Simulation summary

We ran G₀W₀@HSE06 on CsKZnTe2 (space group I4mm) (start: HSE06) and found that its minimum direct energy gap E_g from HSE06-based G₀W₀ is 3.82 eV and its minimum direct gap minus fundamental gap (G0W0 on HSE06) is 0.11 eV.

We ran r²SCAN with spin-orbit coupling on TlHg4F5 (space group P4/nmm, tetragonal) and found that its r²SCAN spin-splitting energy ΔE at the VBM is 0.000 meV, its α_R (VBM, r2SCAN) is 0.00 eV Å, its conduction-band-edge spin splitting calculated with r²SCAN is 0.000 meV, its Rashba parameter at the conduction band minimum (r2SCAN) is 0.00 eV Å and its valley splitting energy at the top of the valence band with the r2SCAN meta-GGA is 0.000 meV.

We ran HSE06 on Ba3NS (space group C2/m, monoclinic) and found that its volume per atom is 35.0 Å^3/atom.

We ran RPBE against the same mixture on Zr2NiAl3 (space group P63/mmc, hexagonal) (compare: mixture) and found that its RPBE energy relative to the mixture of competing phases is 9 meV atom⁻¹.

When CoNi5Ir (space group Cm, monoclinic) (u: 7.2, double counting: fixed, kelvin: 600) is calculated with PBEsol+DMFT at 600 K with U = 7.2 eV and a fixed double counting, the proportion of states on the magnetic ions at the poorer edge of the DMFT band gap, defined as 0 if the gap is absent or set by a broad band is 0.0 %.

When NaCuPd2O4 (space group P42/mmc, tetragonal) is calculated with r2SCAN, the magnetization M is 0.00 μ_B/atom.

When BaW3N6 (space group P63/mcm, hexagonal) is calculated with r2SCAN, the ρ_calc is 8.57 g/cm^3, the crystal binding energy relative to isolated atoms is 5.90 eV atom⁻¹ and the electronic DOS g(E_F) is 0.54 per eV per atom.

We ran r²SCAN+U on Li2NiMnO4 (space group P1) and found that its ΔE_f is -1.93 eV atom⁻¹.

When FeRhTe (space group F-43m, cubic) is calculated with r2SCAN, the ρ_calc is 8.45 g/cm^3, the energy relative to the most stable decomposition products is 206 meV atom⁻¹ and the crystal binding energy relative to isolated atoms is 4.25 eV atom⁻¹.

When BaZn3V2O8(OH)2 (space group R-3m, rhombohedral) is calculated with r2SCAN, the ρ_calc is 4.65 g/cm^3, the energy relative to the most stable decomposition products is -15 meV atom⁻¹ and the crystal binding energy relative to isolated atoms is 4.90 eV atom⁻¹.

We ran PBE on Sc2NiSi2 (space group C2/m, monoclinic) and found that its ρ_calc is 4.18 g/cm^3, its energy relative to the most stable decomposition products is 8 meV atom⁻¹, its crystal binding energy relative to isolated atoms is 5.29 eV atom⁻¹ and its electronic DOS g(E_F) is 0.77 per eV per atom.

When LaNiPt4 (space group P-6m2, hexagonal) is calculated with r2SCAN, the shear modulus of elasticity is 70 GPa and the modulus of elasticity in tension is 188 GPa.

When Mn2FeTaO6 (space group R3, rhombohedral) is calculated with r2SCAN, the maximum local magnetic moment is 4.08 μB, the μ_0M is 0.00 T and the min(E_non-FM) − E_FM is -134 meV per magnetic atom.

When TaC (space group P63/mmc, hexagonal) is calculated with r2SCAN, the volume per atom is 11.2 Å^3/atom. As measured, TaC (Fm-3m) has a volume of 11.04 Å³/atom (diffraction).

We ran r2SCAN on ScFeRhGe (space group F-43m, cubic) (NSP calculation) and found that its shear modulus of elasticity is 100 GPa and its modulus of elasticity in tension is 255 GPa.

When NbOBr2Cl (space group C2, monoclinic) is calculated with vdW-DF3-opt2, the ΔE_f is -1.49 eV atom⁻¹.